{"formula": "6R-TaSe2", "sg": "R3m", "experimental value": "TaSe2 (P63/mmc): plasma energy 0.746 eV (single crystal, along c, polarised reflectivity)", "xc": "r2SCAN+rVV10", "plasma frequency [eV]": 3.28, "rms Fermi velocity [×10⁵ m/s]": 4.28, "resistivity times mean free path [×10⁻¹⁶ Ω m²]": 20.8, "lowest plasma frequency [eV]": 1.11, "highest plasma frequency [eV]": 3.94, "resistivity times mean free path along best axis [×10⁻¹⁶ Ω m²]": 14.5}
{"formula": "Mg6HgCd2", "sg": "P-62m", "xc": "DFT (r2SCAN)", "plasma frequency [eV]": 5.45, "rms Fermi velocity [×10⁵ m/s]": 9.32, "resistivity times mean free path [×10⁻¹⁶ Ω m²]": 16.6, "lowest plasma frequency [eV]": 5.24, "highest plasma frequency [eV]": 5.85, "resistivity times mean free path along best axis [×10⁻¹⁶ Ω m²]": 15.1}